Simulation summary

crystal; space group; system; functional; remark; result; experimental value
Ag1 Li1 Ni2 Sc4; R-3m; -; HSE06; -; formation energy -0.26 eV per atom; -
Ga2 O1 S5 Si2; Cm; -; r2SCAN; -; directionally averaged hole effective mass (harmonic mean) 0.735 m_e; -
ordered ZnS0.8Te0.2; I-4; -; PBEsol; -; effective mass of electrons 0.14 m_e; -
Co3 Sc2 Si1; P63/mmc; -; HSE12s; -; atomic volume 13.2 Å3/atom; volume 13.96 Å³/atom (diffraction)
Cd3 S1 Se2; P3m1; +2.4% axial strain in the [0001] direction; SevenNet-l3i5+D3(BJ) (machine-learned potential); -; "strain energy 2.728 meV atom⁻¹; tension-positive uniaxial stress 1.354 GPa"; -
Cl4 K2 Pb1; C2/m; -; WC; without LO-TO splitting; highest Γ-point phonon frequency 224 1/cm; -
Cd7 O3 Te4; R3m; -; MACE-MPA-0 (machine-learned potential); -; min. optical phonon freq. at Γ (imag. as negative) -47.10 1/cm; -
Ca2Ga6SiGe; Amm2; -; LDA; -; D(E) averaged from about 0.2 eV below to about 0.2 eV above EF 0.238 states/eV per atom; -